According to DFT (r2SCAN), NbW in Cmmm has a volume of 16.8 Å³ per atom.
According to DFT (r2SCAN), Ba2AgCoN2 in Pmmm has a volume of 20.6 Å³ per atom.
At the vdW-DF-cx level, TiSe3 in P21/m shows a volume of 20.6 Å³ per atom.
At the DFT (r2SCAN) level, Hf3InN in Pm-3m shows a volume of 17.6 Å³ per atom.
At the DFT (r2SCAN) level, TmVO4 in I41/amd shows a volume of 12.8 Å³ per atom. In experiments on it, the volume is 12.66 Å³/atom (diffraction).
At the r2SCAN+rVV10 level, Y3Zr2Sb3 in P63/mcm shows a volume of 25.0 Å³ per atom.
According to r2SCAN+rVV10, Gd5S7 in C2/m has a volume of 23.3 Å³ per atom.
At the r2SCAN+rVV10 level, Ga4GeSb2Se in I-42m shows a volume of 26.0 Å³ per atom.
At the vdW-DF3-opt2 level, CuAgSn in P63/mmc shows a volume of 17.9 Å³ per atom.
At the DFT (r2SCAN) level, LiY2Al2O5S2 in Immm shows a volume of 13.1 Å³ per atom.
At the DFT (r2SCAN) level, SnAs in Pm-3m shows a volume of 22.6 Å³ per atom.
According to DFT (r2SCAN), ZnInAsTe in R3m has a volume of 28.6 Å³ per atom.
At the DFT (r2SCAN) level, wollastonite-2M (CaSiO3) shows a volume of 13.2 Å³ per atom. In experiments on it, the volume is 13.22 Å³/atom (diffraction).
According to DFT (r2SCAN), chalcopyrite CuGaS2 in I-42d has a volume of 18.6 Å³ per atom. Measurements on CuGaS2 (I-42d) find a volume of 18.75 Å³/atom (diffraction).
According to DFT (r2SCAN), CaHfO3 in R3c has a volume of 13.0 Å³ per atom.
At the hybrid DFT (HSE06) level, Ba3SrTa2O9 in P63/mmc shows a volume of 16.6 Å³ per atom. Experimentally, it has a volume of 16.34 Å³/atom (diffraction).